First-principles data

1. RaOs2O6 [P-1]: r2SCAN meta-GGA volume 13 Å³ per atom
2. La₃Ru₂N₆ [No. 139]: r2SCAN meta-GGA volume 14 Å³ per atom
3. TbAgZn [Pnma]: DFT (PBE) volume 21 Å³ per atom
4. Be28Al3C14N3 [Imm2]: r2SCAN meta-GGA volume 7 Å³ per atom
5. Cs4LiNi3O8 [Amm2]: r2SCAN meta-GGA volume 22 Å³ per atom
6. LiFeCoGe [No. 216]: DFT (PBE) volume 12 Å³ per atom
7. Cr2AsP3 [C2/m]: r2SCAN meta-GGA volume 16 Å³ per atom
8. Sr2Ca3Lu4O11 [C2/m]: r2SCAN meta-GGA volume 14 Å³ per atom
9. CaTaMoO₆ [No. 4]: r2SCAN+U volume 13 Å³ per atom
10. NaCuFe₂S₄ [No. 8]: r2SCAN+rVV10 volume 21 Å³ per atom
11. Y₂Ru₂BeB₃ [No. 7]: r2SCAN meta-GGA volume 13 Å³ per atom
12. NiPS [P21]: r2SCAN meta-GGA volume 16 Å³ per atom; vs lab value: NiPS (P213): volume 14.16 Å³/atom (diffraction)
13. Co5Pt13Sn2 [P4/mmm]: DFT (PBE) volume 15 Å³ per atom
14. Fr₂GeH₆ [No. 225]: r2SCAN meta-GGA volume 19 Å³ per atom
15. LaCuOTe (lanthanum copper oxytelluride) [No. 129]: HSE06 hybrid DFT volume 21 Å³ per atom
16. MoOs [No. 221]: r2SCAN meta-GGA volume 15 Å³ per atom
17. KLuMn₂O₆ [No. 65]: r2SCAN meta-GGA volume 10 Å³ per atom
18. MgBeGe [No. 129]: r2SCAN meta-GGA volume 15 Å³ per atom
19. Na3AlH6 [P21/c]: r2SCAN meta-GGA volume 11 Å³ per atom; vs lab value: volume 11.48 Å³/atom (diffraction)
20. NaGaV₂Cl₆ [No. 149]: r2SCAN+U volume 24 Å³ per atom
21. CrTi(BO3)2 [R-3]: r2SCAN+U volume 9 Å³ per atom
22. KNi₂GeP [No. 62]: r2SCAN+rVV10 volume 20 Å³ per atom
23. Ba₂EuTaO₆ [No. 148]: r2SCAN meta-GGA volume 15 Å³ per atom
24. V₂BO₄ [No. 216]: DFT (PBE) volume 8 Å³ per atom
25. AgTi2S4 [C2/c]: r2SCAN meta-GGA volume 19 Å³ per atom
26. B-type holmium oxide: HSE06 hybrid DFT volume 13 Å³ per atom; vs lab value: Ho2O3 (Ia-3): volume 14.80 Å³/atom (diffraction)
27. CsPbBr₂Cl [No. 62]: r2SCAN+rVV10 volume 38 Å³ per atom
28. LuY₂O₃Cl₃ [No. 59]: r2SCAN+D4 volume 18 Å³ per atom
29. ScB₄ [No. 127]: DFT (PBE) volume 9 Å³ per atom
30. YMnFe [No. 74]: r2SCAN meta-GGA volume 18 Å³ per atom
31. Tc2FeBe3 [P63/mmc], no spin: r2SCAN meta-GGA volume 10 Å³ per atom
32. CuInS₂ (copper indium sulfide) [No. 33]: r2SCAN+rVV10 volume 21 Å³ per atom; vs lab value: CuInS2 (I-42d): volume 21.22 Å³/atom (diffraction)